{"compound": "Mn2FeAl3", "space_group": "P4/mmm, no. 123", "system": "+4.5% shear strain between [001] and [110]", "method": "DFT-r2SCAN", "calculated band gap [eV]": 0.00}
{"compound": "MnPd5", "space_group": "P-62m, no. 189", "system": "+6.75% shear strain between [1-100] and [11-20]", "method": "DFT-HSE06", "remark": "not the ground state", "calculated band gap [eV]": 0.00}
{"compound": "PbBrI", "space_group": "R-3m, no. 166", "system": "at 2 GPa", "method": "HISS", "calculated band gap [eV]": 2.88}
{"compound": "LuAu2Si2", "space_group": "I4/mmm", "method": "PBEsol+SOC", "calculated band gap [eV]": 0.00}
{"compound": "Nb3C", "space_group": "Cmcm, no. 63", "method": "HSE12s", "calculated band gap [eV]": 0.00}
{"compound": "In4SnO8", "space_group": "C2/m, no. 12", "method": "DFT-HSE06", "calculated band gap [eV]": 2.73}
{"compound": "ZnCdAl2Ga2O8", "space_group": "C2/m, no. 12", "method": "HISS", "calculated band gap [eV]": 4.81}
{"compound": "magnesium germanium nitride", "space_group": "R3m, no. 160", "method": "MGGAC", "calculated band gap [eV]": 1.02, "experiment": "MgGeN2 (Pna21): band gap = 4.28 eV (film, optical transmittance)"}